Computed values

Ni3SeO6 [R3] (temperature: 300, grain: 20) was studied in HSE06 (remark: without scattering by spins), where its maximum directional lattice thermal conductivity κ_lat at T = 300 K (BTE with HSE06 force constants) equals 12.42 W/m·K, its directionally averaged lattice thermal conductivity κL of the isotopically pure crystal at 300 K from the HSE06 phonon BTE equals 12.46 W/m·K, its lattice thermal conductivity κa at 300 K (Boltzmann transport, HSE06 hybrid functional) equals 12.42 W/m·K, its bb component of the lattice thermal conductivity tensor at 300 K (BTE with HSE06 force constants) equals 12.42 W/m·K and its κL,c (300 K, BTE, HSE06) equals 11.90 W/m·K.

NaCl-type MgSe (temperature: 300) was studied in HSE06, where its maximum directional lattice thermal conductivity κ_lat at T = 300 K (BTE with HSE06 force constants) equals 9.49 W/m·K, its directionally averaged lattice thermal conductivity κL of the isotopically pure crystal at 300 K from the HSE06 phonon BTE equals 9.75 W/m·K, its 4ph share of the total scattering rate of heat-carrying phonons at 300 K (HSE06 phonon BTE) equals 21.8 %, its κ-weighted median phonon MFP (HSE06, BTE, 300 K) equals 64.0 nm, its lattice thermal conductivity κa at 300 K (Boltzmann transport, HSE06 hybrid functional) equals 9.49 W/m·K and its bb component of the lattice thermal conductivity tensor at 300 K (BTE with HSE06 force constants) equals 9.49 W/m·K.

CaSc2Te4 [P2/m] (temperature: 300) was studied in HSE06, where its maximum directional lattice thermal conductivity κ_lat at T = 300 K (BTE with HSE06 force constants) equals 4.83 W/m·K, its directionally averaged lattice thermal conductivity κL of the isotopically pure crystal at 300 K from the HSE06 phonon BTE equals 3.77 W/m·K, its 4ph share of the total scattering rate of heat-carrying phonons at 300 K (HSE06 phonon BTE) equals 7.1 %, its κ-weighted median phonon MFP (HSE06, BTE, 300 K) equals 24.2 nm, its lattice thermal conductivity κa at 300 K (Boltzmann transport, HSE06 hybrid functional) equals 4.12 W/m·K and its bb component of the lattice thermal conductivity tensor at 300 K (BTE with HSE06 force constants) equals 4.83 W/m·K.

Pb2YSbO6 [C2/c] (temperature: 300) was studied in HSE06, where its maximum directional lattice thermal conductivity κ_lat at T = 300 K (BTE with HSE06 force constants) equals 1.58 W/m·K, its directionally averaged lattice thermal conductivity κL of the isotopically pure crystal at 300 K from the HSE06 phonon BTE equals 1.41 W/m·K, its 4ph share of the total scattering rate of heat-carrying phonons at 300 K (HSE06 phonon BTE) equals 13.8 %, its κ-weighted median phonon MFP (HSE06, BTE, 300 K) equals 8.5 nm, its lattice thermal conductivity κa at 300 K (Boltzmann transport, HSE06 hybrid functional) equals 1.39 W/m·K and its bb component of the lattice thermal conductivity tensor at 300 K (BTE with HSE06 force constants) equals 1.28 W/m·K.

Cd6PtO8 [Fm-3m] was studied in HSE06, where its maximum directional lattice thermal conductivity κ_lat at T = 300 K (BTE with HSE06 force constants) equals 4.70 W/m·K.

Nd2Si2O7 [C2/m] was studied in HSE06, where its maximum directional lattice thermal conductivity κ_lat at T = 300 K (BTE with HSE06 force constants) equals 8.14 W/m·K.

sulvanite-type Cu3VSe4 (temperature: 300) was studied in HSE06, where its maximum directional lattice thermal conductivity κ_lat at T = 300 K (BTE with HSE06 force constants) equals 5.40 W/m·K, its directionally averaged lattice thermal conductivity κL of the isotopically pure crystal at 300 K from the HSE06 phonon BTE equals 5.48 W/m·K, its 4ph share of the total scattering rate of heat-carrying phonons at 300 K (HSE06 phonon BTE) equals 12.4 %, its κ-weighted median phonon MFP (HSE06, BTE, 300 K) equals 101.4 nm, its lattice thermal conductivity κa at 300 K (Boltzmann transport, HSE06 hybrid functional) equals 5.40 W/m·K and its bb component of the lattice thermal conductivity tensor at 300 K (BTE with HSE06 force constants) equals 5.40 W/m·K. Measurements on it find a thermal conductivity of 7.07 W/(m K) (polycrystal, 99% dense, 323 K, less the electrons' part, laser flash with Dulong-Petit heat capacity).

Within HSE06, Ag2HgGeTe4 [I-4] (temperature: 300) is found to have a maximum directional lattice thermal conductivity κ_lat at T = 300 K (BTE with HSE06 force constants) of 0.77 W/m·K, a directionally averaged lattice thermal conductivity κL of the isotopically pure crystal at 300 K from the HSE06 phonon BTE of 0.77 W/m·K, a 4ph share of the total scattering rate of heat-carrying phonons at 300 K (HSE06 phonon BTE) of 28.1 %, a κ-weighted median phonon MFP (HSE06, BTE, 300 K) of 52.9 nm, a lattice thermal conductivity κa at 300 K (Boltzmann transport, HSE06 hybrid functional) of 0.77 W/m·K and a bb component of the lattice thermal conductivity tensor at 300 K (BTE with HSE06 force constants) of 0.77 W/m·K.